MgIr2Al (Fm-3m) / r2SCAN / atomic volume: 13.9 A^3/atom
BaCdSbF (P4/nmm) / r2SCAN+rVV10 / atomic volume: 25.5 A^3/atom; vs lab value: volume 25.53 Å³/atom (200 K, diffraction)
LiSiS (P-3m1) / r2SCAN+rVV10 / atomic volume: 18.5 A^3/atom
RaGa2H (P3m1) / r2SCAN+rVV10 / atomic volume: 22.7 A^3/atom
Mg3Ga (Pm-3m) / r2SCAN / atomic volume: 20.1 A^3/atom
LaTiTaO6 (Pna21) / r2SCAN / atomic volume: 12.6 A^3/atom
La3Lu4Pd2Ag3 (P4/mmm) / r2SCAN / atomic volume: 24.4 A^3/atom
KBa4Cd2Al3Bi (P-6m2) / r2SCAN / atomic volume: 33.9 A^3/atom
La2Be2GeO7 (P-421m) / r2SCAN / atomic volume: 12.2 A^3/atom; vs lab value: volume 12.26 Å³/atom (diffraction)
ScGe2F7 (C2) / r2SCAN+D4 / atomic volume: 15.0 A^3/atom
Zr4TcOs3 (Im-3m) / r2SCAN / atomic volume: 17.5 A^3/atom
double perovskite Ba2YSbO6 (Fm-3m) / PBEsol / atomic volume: 14.8 A^3/atom
calcium chloride iodide (Pnma) / r2SCAN+rVV10 / atomic volume: 28.0 A^3/atom
Sc(SCN)2Cl (C2/m) / r2SCAN+D4 / atomic volume: 21.9 A^3/atom
wurtzite boron antimonide / HSE06 / atomic volume: 17.8 A^3/atom
Hf2CN (R-3m) / r2SCAN / atomic volume: 12.1 A^3/atom
TaHg2In3Se2 (P-6m2) / r2SCAN+rVV10 / atomic volume: 24.2 A^3/atom
CsSbS2 (C2/c) / r2SCAN+rVV10 / atomic volume: 35.5 A^3/atom; vs lab value: CsSbS2 (P21/c): volume 32.64 Å³/atom (diffraction)
NaBP2O7 (Aem2) / r2SCAN+rVV10 / atomic volume: 13.9 A^3/atom
antimony(III) iodide (R-3) / HSE06+D3 / atomic volume: 38.7 A^3/atom; vs lab value: volume 42.20 Å³/atom (diffraction)
dimagnesium titanate (Cmmm) / r2SCAN / atomic volume: 10.7 A^3/atom
Ba2PbWO6 (R-3) / HSE06 / atomic volume: 16.1 A^3/atom
K2CuP (Cmcm) / r2SCAN+rVV10 / atomic volume: 25.4 A^3/atom
Y3HgInBr12 (C2) / r2SCAN+rVV10 / atomic volume: 34.8 A^3/atom
ZnMoTeO6 (P21212) / HSE06 / atomic volume: 13.7 A^3/atom; vs lab value: volume 13.16 Å³/atom (293 K, diffraction)
Dy2CuAs2 (P63/mmc) / r2SCAN / atomic volume: 20.8 A^3/atom
RhCu7Be8 (Pm-3m) / r2SCAN / atomic volume: 9.7 A^3/atom
MoMn2B4 (Immm) / PBE / atomic volume: 8.5 A^3/atom
cesium metatitanate (Cmce) / r2SCAN+rVV10 / atomic volume: 22.0 A^3/atom
Na2AuBi (P63/mmc) / r2SCAN+rVV10 / atomic volume: 26.0 A^3/atom
LiNbTeS (R3m) / r2SCAN / atomic volume: 19.3 A^3/atom
LaZnSn (P63/mmc) / r2SCAN+rVV10 / atomic volume: 25.9 A^3/atom